DFT (r2SCAN) run on Y5AsS4 [Immm] finished: net magnetic moment μ = 0.00 μB per atom
hybrid DFT (HSE06) run on La3Ga5O12 [Ia-3d] finished: calculated bandgap energy = 4.77 eV
r²SCAN+D4 run on B15AsSe16 [Cm] finished: G-modulus = 31 GPa, modulus of elasticity in tension = 74 GPa
DFT (r2SCAN) run on ordered Ga0.9375Al0.0625N(2 1 1) surface [Im-3m] finished: surface energy = 1.54 J/m2
HSE06, of the electrons alone, at long wavelengths run on PrScO3 [Pnma] finished: optical birefringence = 0.047, index of refraction (n) = 2.065 [observed: PrScO3 (Pnma): refractive index 2.15 (film, at 400 nm, ellipsometry)]
DFT (r2SCAN) run on Ca3Al2O6 [R-3] finished: mass density = 2.98 g/cc, E_hull (compound itself excluded from the hull) = 74 meV atom⁻¹, cohesive energy E_c = 5.99 eV atom⁻¹ [observed: Ca3Al2O6 (Pa-3): density 3.038 g/cm³]
r²SCAN+rVV10 run on In4SnSe8 [P-4] finished: formation energy = -0.59 eV atom⁻¹
DFT (r2SCAN) run on Pb16CrZr15O48(0 1 0) surface [P1] (remark: perhaps lowered by a distortion) finished: surface energy = 0.89 J/m2
optB86b-vdW run on HoO(NO3) [Aem2] finished: mass density = 5.49 g/cc, E_hull (compound itself excluded from the hull) = 29 meV atom⁻¹
HSEsol run on Ga2SnTe [I-42d] finished: mean atomic volume = 29.1 Å^3/atom
DFT (r2SCAN) run on indium vanadate (InVO4) [I4_1/amd], (1 0 0) face finished: ionization potential = 8.11 eV
TASK run on BaGa(BO3)F2 [P6_3/m] finished: calculated bandgap energy = 7.42 eV